W3SnS6Se2 (space group Pm), +3% biaxial strain in the (001) plane
functional: PBE+D3(BJ)
longest S–neighbour distance in the first coordination sphere: 2.637 Å
strain perpendicular to the (001) plane: -1.198 %

Ga2TeSe, free-standing 2D crystal, uniaxial ε = +1.5% along the shortest lattice translation
functional: DFT (PBE)
wavenumber of the lowest-lying optical phonon at the Brillouin zone centre (negative if imaginary): 47.79 cm⁻¹

rock-salt barium selenide
functional: MACE-MPA-0 (machine-learned potential)
volume per atom: 37.1 A^3/atom
experimental value: volume = 35.94 Å³/atom (diffraction)

Co2Al5 intermetallic (space group No. 194), biaxial ε∥ = +0.8%, (0001) plane
functional: DFT (PBEsol)
strain perpendicular to the (0001) plane: -0.379 %

Na2Zn2O3 (sodium zinc oxide) (space group No. 96), biaxial ε∥ = +1%, (100) plane
functional: PET-OMat-S+D3(BJ) (machine-learned potential)
volume per atom: 13.0 A^3/atom
experimental value: unstrained Na2Zn2O3 (P21/c): volume = 12.91 Å³/atom (diffraction)

W2Hf2S3Te5 (space group Pm)
functional: rev-vdW-DF2
volume per atom: 24.1 A^3/atom

AuAgIn8 intermetallic (space group No. 21)
functional: DFT (PBE)
formation energy per atom: -0.06 eV per atom

NiOs3Sb3As5 (space group No. 6), biaxial ε∥ = -3%, (001) plane
functional: DFT (PBE)
longest As–neighbour distance in the first coordination sphere: 2.646 Å
strain perpendicular to the (001) plane: 1.514 %

WCa2TeO8 (space group No. 82), biaxial ε∥ = -2%, (100) plane
functional: DFT (r2SCAN)
calculated minimum vertical band gap: 3.649 eV

Mn3Zn2Tl intermetallic (space group No. 123)
functional: DFT (PBE)
net spin moment: 1.72 μB/atom

Li4Cr3AlO8 (lithium chromium aluminum oxide) (space group No. 5)
functional: DFT (r2SCAN)
largest single-site spin moment (m_max): 2.850 μ_B

SnGe2O6 (space group No. 21), at 5 gigapascals
functional: DFT (PBE)
unit cell dimension a: 5.440 Å
unit-cell parameter b: 9.223 Å
cell length c: 6.249 Å
ρ_calc: 3.813 g/cm3
average nearest-neighbour interatomic distance: 1.756 Å
shortest Sn nearest-neighbour distance: 1.934 Å

Mo3WSe2Te6 (space group No. 156)
functional: hybrid DFT (HSE06)
calculated band-gap energy: 0.63 eV

BaSr2V6O18 (barium strontium vanadium oxide) (space group No. 21)
functional: PBE+U
unit cell dimension a: 8.527 Å
unit-cell parameter b: 12.81 Å
cell length c: 7.811 Å

nickel disilicide (space group No. 225)
functional: GFN1-xTB (tight binding)
remark: without LO-TO splitting
highest-frequency Γ mode without LO–TO splitting: 185 cm⁻¹

Ag6GeMoS8 (space group No. 6)
functional: DFT (PBEsol)
remark: doubtful
reciprocal of the direction-averaged inverse hole effective mass: 0.739 m_e

TiMoS4 (titanium molybdenum sulfide) (space group No. 187), (0001)-plane biaxial strain: +3%, cell clamped out of plane
functional: r²SCAN+rVV10
calculated band-gap energy: 0.00 eV

hafnium germanate (space group No. 65)
functional: MACE-MPA-0 (machine-learned potential)
remark: without LO-TO splitting
highest-frequency Γ mode without LO–TO splitting: 763 cm⁻¹

FePt2Ni (space group P4/mmm)
functional: DFT (PBEsol)
spin polarisation in the vicinity of the Fermi level: -52.12 %
largest single-site spin moment (m_max): 3.191 μ_B

In2Ga3AlSb6 (indium gallium aluminum antimonide) (space group No. 25), (100)-plane biaxial strain: +2.4%, cell clamped out of plane
functional: DFT (PBEsol)
average nearest-neighbour interatomic distance: 2.729 Å
shortest In nearest-neighbour distance: 2.831 Å
longest In–neighbour distance in the first coordination sphere: 2.851 Å

Na4SnS4 (space group P-421c)
functional: DFT (r2SCAN)
reciprocal of the direction-averaged inverse hole effective mass: 1.104 m_e

h-boron nitride (space group No. 194), biaxial ε∥ = -1%, (0001) plane
functional: DFT (LDA)
volume per atom: 8.4 A^3/atom
experimental value: unstrained BN (P63/mmc): volume = 9.04 Å³/atom (diffraction)

InGa2Bi3 (space group P3m1)
functional: DFT (PBEsol)
average DOS within approximately ±0.2 eV of the Fermi level: 0.122 states/eV per atom

MoPAs (space group No. 8), uniaxial [100] strain of +2.4%, laterally clamped
functional: SevenNet-0 (machine-learned potential)
strain energy: 5.400 meV/atom
uniaxial stress σ (positive in tension): 4.304 GPa

titanium dioxide (space group No. 136), fixed SnO2 cell
functional: DFT (PBEsol)
wavenumber of the lowest-lying optical phonon at the Brillouin zone centre (negative if imaginary): -322.7 cm⁻¹

molybdenum (space group No. 229)
functional: DFT (PBE)
K0: 259 GPa
experimental value: bulk modulus = 267 GPa (isothermal, pressure derivative fixed from ultrasonics, diamond anvil cell XRD)

ZrSr2CP4 (space group No. 12)
functional: DFT (PBE)
average DOS within approximately ±0.2 eV of the Fermi level: 0.288 states/eV per atom

Ag3Zn3Ge2 (silver zinc germanide) (space group No. 25), biaxial ε∥ = +2.4%, (001) plane
functional: DFT (PBEsol)
average DOS within approximately ±0.2 eV of the Fermi level: 0.356 states/eV per atom

hexagonal tungsten mononitride (space group No. 187), -1.6% axial strain in the [1-100] direction
functional: DFT (PBE)
average DOS within approximately ±0.2 eV of the Fermi level: 0.522 states/eV per atom
average vF: 6.978 10⁵ m/s
strain energy: 4.275 meV/atom
uniaxial stress σ (positive in tension): -8.331 GPa

In5PAs2Sb2 (space group Imm2)
functional: SevenNet-l3i5 (machine-learned potential)
Debye temperature ΘD from the average sound velocity: 201.0 K

MgZrRuIn intermetallic (space group No. 216)
functional: SevenNet-l3i5 (machine-learned potential)
volume per atom: 19.1 A^3/atom

Al2NP (space group No. 156)
functional: PBE+D3(BJ)
formation energy per atom: -0.51 eV per atom